MgGeAs2 (P3m1) / LDA / N(E) within ~0.2 eV of EF: 0.269 states/eV per atom / average vF: 2.951 10⁵ m/s
MgAg2SiSe4 (I-4) / PBEsol / formation enthalpy: -0.49 eV atom⁻¹
Ni2GaBi (Pmc2_1), -1.2% axial strain in the [001] direction / PBEsol / N(E) within ~0.2 eV of EF: 0.342 states/eV per atom / E(ε) − E(0): 0.464 meV atom⁻¹ / σ (uniaxial, tension positive): -0.703 GPa
Ba2ZnBiSb (Ima2), (100)-plane biaxial strain: +1.2% / PET-OMat-S (machine-learned potential) / E(ε) − E(0): 2.117 meV atom⁻¹ / avg. in-plane stress (+ = tension): 0.721 GPa
VN (P63/mmc), +1% biaxial strain in the (0001) plane / r²SCAN / lowest Γ-point phonon frequency excluding acoustic modes (imaginary reported as negative): 238.5 cm-1
WMoN2 (Pmm2), +0.75% axial strain in the [010] direction / r²SCAN / V/N: 10.2 Å³/atom
AuCu (Pm-3m) / EAM (force field) / V/N: 14.5 Å³/atom [measured: AuCu (P4/mmm): volume = 14.39 Å³/atom (diffraction)]
CaRuO2Te (P4/mmm) / PBE / calculated electronic band gap: 0.00 eV